Computed values

1. BaLaSn2O6 [R32], at 12 GPa: CHGNet 0.3.0 (machine-learned potential) atomic volume 13.7 Å³/atom
2. BaPbZr₂O₆ [P4mm]: MS2 atomic volume 14.6 Å³/atom
3. InBAsSb [Pmm2]: PET-OMat-S (machine-learned potential) (remark: doubtful: it relaxed to a cell whose proportions differ from the given one's by over 8%) atomic volume 23.3 Å³/atom
4. fcc Cd: DFT-LDA atomic volume 19.8 Å³/atom [experiment: Cd (P63/mmc): volume 21.59 Å³/atom (diffraction)]
5. NaCl-type InSb: MACE-MPA-0 (machine-learned potential) atomic volume 28.6 Å³/atom [experiment: InSb (F-43m): volume 33.98 Å³/atom (diffraction)]
6. rock-salt InN [Fm3̄m]: r2SCAN+rVV10 atomic volume 12.5 Å³/atom [experiment: InN (P63mc): volume 15.39 Å³/atom (diffraction)]
7. LuTaO4 [P2/c], -3% biaxial strain in the (001) plane: PET-OMAD-S (machine-learned potential) atomic volume 11.9 Å³/atom [experiment: unstrained LuTaO4 (P2/c): volume 11.92 Å³/atom (diffraction)]
8. HfSi2C3 [P3m1]: rev-vdW-DF2 atomic volume 11.7 Å³/atom
9. Co₂AgAl [P6̄m2]: SevenNet-0 (machine-learned potential) atomic volume 13.4 Å³/atom
10. FeSe [Cmme], -1.5% [010] uniaxial strain: rev-vdW-DF2 atomic volume 18.2 Å³/atom [experiment: unstrained FeSe (P4/nmm): volume 19.66 Å³/atom (295 K, diffraction)]
11. MgAlLuO4 [I4mm]: SevenNet-0 (machine-learned potential) atomic volume 11.1 Å³/atom
12. PbMgSSe [Pmm2]: DFT (PBE) atomic volume 26.5 Å³/atom